Computed values

CsNaTe [P4/nmm] | HSE | electronic permittivity: 3.95 | refractive index: 1.99 | birefringence: 0.027 | reflectance below the gap: 0.109 | electronic polarisability: 14.0 Å³ per formula unit
BN (boron nitride) [Fmm2] | r2SCAN and r2SCAN+rVV10 | electronic permittivity: 3.85 | ionic permittivity: 1.32 | refractive index: 1.96 | birefringence: 0.500 | reflectance below the gap: 0.106 | electronic polarisability: 2.07 Å³ per formula unit [experiment: BN (cubic): electronic permittivity = 4.5 (polycrystal, 298 K, hot-pressed compact of crystallites, infrared reflectivity oscillator analysis); BN (hexagonal layered (hBN), P63/mmc): size of the birefringence = 0.9 (single crystal, at 250 nm, optically negative, imaging spectroscopic ellipsometry); BN (zincblende, F-43m): refractive index = 2.117 (nominally at 540-590 nm)]
LiUO2(AsO4)·4H2O [P4/n] | r2SCAN and r2SCAN+rVV10 | electronic permittivity: 2.64 | ionic permittivity: 3.67 | refractive index: 1.63 | birefringence: 0.088 | reflectance below the gap: 0.057 | electronic polarisability: 18.7 Å³ per formula unit
TiFe4Si3 [P4/mmm] | HSE | electronic permittivity: 19.9 | refractive index: 4.47 | birefringence: 0.139 | reflectance below the gap: 0.402 | electronic polarisability: 17.6 Å³ per formula unit
W(PO4)F [C2/c] | HSE | electronic permittivity: 3.14 | refractive index: 1.77 | birefringence: 0.079 | reflectance below the gap: 0.078 | electronic polarisability: 9.37 Å³ per formula unit
SrPtF6 [P-31c] | r²SCAN | electronic permittivity: 2.36 | ionic permittivity: 2.51 | refractive index: 1.54 | birefringence: 0.031 | reflectance below the gap: 0.045 | electronic polarisability: 9.35 Å³ per formula unit
Ba2CrNbO6 [P63/mmc] | r2SCAN+U and PBEsol+U | electronic permittivity: 5.79 | ionic permittivity: 27.6 | refractive index: 2.41 | birefringence: 0.055 | reflectance below the gap: 0.171 | electronic polarisability: 19.8 Å³ per formula unit
Sr3Ti2MoO9 [C2/m] | HSE | electronic permittivity: 6.03 | refractive index: 2.46 | birefringence: 0.081 | reflectance below the gap: 0.178 | electronic polarisability: 27.6 Å³ per formula unit
RbSc(SeO3)2 [P63mc] | HSE | electronic permittivity: 2.97 | refractive index: 1.72 | birefringence: 0.205 | reflectance below the gap: 0.070 | electronic polarisability: 15.9 Å³ per formula unit
La2O2(CN2) (lanthanum oxycyanamide) [P-3m1] | r²SCAN | electronic permittivity: 3.96 | ionic permittivity: 9.17 | refractive index: 1.99 | birefringence: 0.282 | reflectance below the gap: 0.110 | electronic polarisability: 13.8 Å³ per formula unit
SrCaMgSi2O7 [P2_1] | HSE | electronic permittivity: 2.65 | refractive index: 1.63 | birefringence: 0.012 | reflectance below the gap: 0.057 | electronic polarisability: 13.5 Å³ per formula unit
Ag(AsF6)F [Imma] | r2SCAN and HSE06 | electronic permittivity: 2.36 | refractive index: 1.54 | birefringence: 0.377 | reflectance below the gap: 0.045 | electronic polarisability: 10.3 Å³ per formula unit | highest polar longitudinal frequency: 774 cm-1
Ba4La2Cu6O13 [Fmmm] | HSE | electronic permittivity: 4.85 | refractive index: 2.20 | birefringence: 0.204 | reflectance below the gap: 0.141 | electronic polarisability: 49.0 Å³ per formula unit
SrZr(AsO4)2 [C2/m] | HSE | electronic permittivity: 2.98 | refractive index: 1.73 | birefringence: 0.020 | reflectance below the gap: 0.071 | electronic polarisability: 17.1 Å³ per formula unit
SrNH [Pnma] | HSE | electronic permittivity: 4.07 | refractive index: 2.02 | birefringence: 0.095 | reflectance below the gap: 0.114 | electronic polarisability: 5.02 Å³ per formula unit
AgCuF3 [P-1] | r2SCAN and HSE06 | electronic permittivity: 2.79 | ionic permittivity: 5.01 | refractive index: 1.67 | birefringence: 0.036 | reflectance below the gap: 0.063 | electronic polarisability: 5.55 Å³ per formula unit
SrCo2V2O8 [I41cd] | HSE | electronic permittivity: 4.19 | refractive index: 2.05 | birefringence: 0.013 | reflectance below the gap: 0.118 | electronic polarisability: 19.5 Å³ per formula unit
Pr3TaO7 [Cmcm] | r²SCAN (remark: has imaginary modes) | electronic permittivity: 4.47 | refractive index: 2.11 | birefringence: 0.019 | reflectance below the gap: 0.128 | electronic polarisability: 20.7 Å³ per formula unit | highest polar longitudinal frequency: 700 cm-1
triclinic dimagnesium diborate | HSE | electronic permittivity: 2.64 | refractive index: 1.62 | birefringence: 0.079 | reflectance below the gap: 0.057 | electronic polarisability: 7.20 Å³ per formula unit [experiment: Mg2B2O5 (suanite, P21/c): refractive index = 1.639 (at 589 nm, biaxial crystal)]
La2CoGeO6 [P21/c] | r2SCAN+U and HSE06 | electronic permittivity: 4.43 | ionic permittivity: 18.4 | refractive index: 2.10 | birefringence: 0.027 | reflectance below the gap: 0.127 | electronic polarisability: 15.3 Å³ per formula unit
Cs2BeF4 (caesium tetrafluoroberyllate) [Pnma] | HSE | electronic permittivity: 2.14 | refractive index: 1.46 | birefringence: 0.001 | reflectance below the gap: 0.035 | electronic polarisability: 8.76 Å³ per formula unit
Zn3Mn3O8 [C2/m] | HSE | electronic permittivity: 4.92 | refractive index: 2.22 | birefringence: 0.181 | reflectance below the gap: 0.143 | electronic polarisability: 20.0 Å³ per formula unit
Cu3POSe3 [Cm] | r²SCAN | electronic permittivity: 9.00 | ionic permittivity: 2.98 | refractive index: 3.00 | birefringence: 0.462 | reflectance below the gap: 0.250 | electronic polarisability: 26.2 Å³ per formula unit
Bi4V2O11 [Cm] | r²SCAN | electronic permittivity: 5.14 | ionic permittivity: 19.8 | refractive index: 2.27 | birefringence: 0.101 | reflectance below the gap: 0.150 | electronic polarisability: 35.5 Å³ per formula unit [experiment: Bi2VO5.5 (alloy): refractive index = 2.4 (film, at 532 nm)]
BaCaMgSbP [Cmc2_1] | HSE | electronic permittivity: 8.05 | refractive index: 2.84 | birefringence: 0.027 | reflectance below the gap: 0.229 | electronic polarisability: 25.2 Å³ per formula unit
BaCa2SbAs [P4mm] | r2SCAN and r2SCAN+rVV10 | electronic permittivity: 6.21 | ionic permittivity: 6.38 | refractive index: 2.49 | birefringence: 0.091 | reflectance below the gap: 0.183 | electronic polarisability: 29.8 Å³ per formula unit
Fe(AsF3)2(AsF6)2 [P2_1/c] | r2SCAN+U+rVV10 and HSE06 | electronic permittivity: 2.11 | ionic permittivity: 2.83 | refractive index: 1.45 | birefringence: 0.006 | reflectance below the gap: 0.034 | electronic polarisability: 20.2 Å³ per formula unit
Na2Pt(OH)6 (sodium hexahydroxyplatinate(IV)) [P-3] | r2SCAN and r2SCAN+rVV10 | electronic permittivity: 3.02 | ionic permittivity: 2.85 | refractive index: 1.74 | birefringence: 0.145 | reflectance below the gap: 0.073 | electronic polarisability: 12.5 Å³ per formula unit
CuB4O7 [Cmcm] | HSE | electronic permittivity: 3.23 | refractive index: 1.80 | birefringence: 0.087 | reflectance below the gap: 0.081 | electronic polarisability: 9.09 Å³ per formula unit
Sr(SCN)2 (strontium thiocyanate) [C2/c] | HSE | electronic permittivity: 3.18 | refractive index: 1.78 | birefringence: 0.295 | reflectance below the gap: 0.079 | electronic polarisability: 13.5 Å³ per formula unit
VO2 (vanadium(IV) oxide) [Pnma] | HSE | electronic permittivity: 4.11 | refractive index: 2.03 | birefringence: 0.145 | reflectance below the gap: 0.115 | electronic polarisability: 5.54 Å³ per formula unit [experiment: VO2 (P21/c): electronic permittivity = 9.7, refractive index = 2.59]
Ba2ZnAsP [Pmmn] | r2SCAN and r2SCAN+rVV10 | electronic permittivity: 9.43 | ionic permittivity: 11.0 | refractive index: 3.07 | birefringence: 0.504 | reflectance below the gap: 0.259 | electronic polarisability: 26.0 Å³ per formula unit